Calculated properties

Task: estimate the r2SCAN result for monoclinic GaAl5P5As (Cm) (under biaxial strain of -1% in the (001) plane).
Answer: V/N 20.6 Å3/atom

Task: estimate the GFN1-xTB (tight binding) result for trigonal Sn2GeSi9 (P3m1).
Answer: V/N 23.5 Å3/atom

Q: What does r2SCAN+D3(BJ) give for rhombohedral gallium aluminum sulfide (GaAlS3) (R32)?
A: The V/N is 17.5 Å3/atom.

Task: estimate the r2SCAN result for trigonal Ca3Se2Te (P-3m1).
Answer: V/N 28.3 Å3/atom

Task: estimate the CHGNet 0.3.0 (machine-learned potential) result for monoclinic NaLiH4O2BrI (Pm).
Answer: V/N 16.3 Å3/atom

Task: estimate the GFN1-xTB (tight binding) result for trigonal Al2B6N5P3 (P3m1) (under biaxial strain of -4.5% in the (0001) plane).
Answer: V/N 9.2 Å3/atom

Task: estimate the PET-OMat-S (machine-learned potential) result for cubic intermetallic Ti3Sn (Pm-3m) (under biaxial strain of +1.6% in the (001) plane).
Answer: V/N 18.1 Å3/atom

Task: estimate the PET-OMat-S (machine-learned potential) result for tetragonal intermetallic ZrRuPdGa (I-4m2).
Answer: V/N 16.1 Å3/atom

Measurements on SiS2 (I-42d) find a volume of 21.34 Å³/atom (diffraction).
Q: What does HSE06+D3(BJ) give for CdI2-type SiS2?
A: The V/N is 17.1 Å3/atom.

Q: What does MACE-MPA-0 (machine-learned potential) give for rhombohedral indium gallium arsenide (In3Ga2As5) (R3m)?
A: The V/N is 27.4 Å3/atom.

Task: estimate the HISS result for monoclinic CoB2O4 (C2/c) (remark: not the ground state).
Answer: V/N 7.8 Å3/atom

Q: What does HSE06 give for monoclinic rubidium silver gold chloride (Rb3Ag2AuCl6) (C2/m)?
A: The V/N is 43.9 Å3/atom.

Measurements on Ag2FeSnS4 (I-42m) find a volume of 22.57 Å³/atom (diffraction).
Task: estimate the r2SCAN result for Ag2FeSnS4 (Fmm2).
Answer: V/N 22.8 Å3/atom

Measurements on unstrained AuCrS2 (R3m) find a volume of 18.78 Å³/atom (diffraction).
Q: What does r2SCAN give for rhombohedral gold chromium sulfide (AuCrS2) (R-3m) (under biaxial strain of +1% in the (10-10) plane)?
A: The V/N is 19.5 Å3/atom.

Q: What does HSE06 give for monoclinic intermetallic NbAu4 (C2/m)?
A: The V/N is 17.3 Å3/atom.

Task: estimate the PBEsol+U result for rhombohedral cesium osmium fluoride (CsOsF6) (R-3m).
Answer: V/N 18.6 Å3/atom

Q: What does r2SCAN+D3(BJ)-ATM give for monoclinic calcium titanium tin oxide (CaTiSnO5) (C2/c)?
A: The V/N is 13.1 Å3/atom.

Q: What does PET-OMAD-S (machine-learned potential) give for tetragonal beryllium gallium aluminum selenide (BeGaAlSe4) (I-4)?
A: The V/N is 22.0 Å3/atom.

Q: What does MACE-MPA-0 (machine-learned potential) give for MoNi (Pmma)?
A: The V/N is 13.1 Å3/atom.

Q: What does PBEsol give for InGaZnO4 (R3m)?
A: The V/N is 11.7 Å3/atom.

Task: estimate the PET-OMat-S (machine-learned potential) result for Ga2AlNAs2 (Cm).
Answer: V/N 19.5 Å3/atom

Task: estimate the PBEsol result for rhombohedral Hg2Zn3S3Se2 (R3m).
Answer: V/N 22.8 Å3/atom

Q: What does PBEsol give for rhombohedral Al2B4N5As (R3)?
A: The V/N is 9.1 Å3/atom.

Q: What does BEEF-vdW give for Al4TiGeO10 (Amm2)?
A: The V/N is 10.4 Å3/atom.

Task: estimate the MACE-MPA-0 (machine-learned potential) result for triclinic intermetallic Co3Pt6Ni2Pd (P-1).
Answer: V/N 14.0 Å3/atom

Task: estimate the BEEF-vdW result for hexagonal iron lead antimonide (Fe3PbSb2) (P-6m2).
Answer: V/N 19.8 Å3/atom

Task: estimate the OFR2 result for trigonal C4VMo7 (P3m1).
Answer: V/N 12.2 Å3/atom

Q: What does r2SCAN give for monoclinic BAl2N3 (Cc) (under biaxial strain of -2% in the (100) plane)?
A: The V/N is 8.5 Å3/atom.

Q: What does HISS give for orthorhombic strontium calcium magnesium phosphide (SrCaMgP2) (Cmc21)?
A: The V/N is 24.8 Å3/atom.

Q: What does r2SCAN give for tetragonal intermetallic TiCoAgCu (P4mm) (at 4 gigapascals)?
A: The V/N is 13.4 Å3/atom.

Task: estimate the PET-MAD-S 1.6 (machine-learned potential) result for orthorhombic Nb2CSi (Pmm2).
Answer: V/N 14.5 Å3/atom

Q: What does HSE06 give for tetragonal intermetallic HfRu2In (P4/mmm)?
A: The V/N is 16.4 Å3/atom.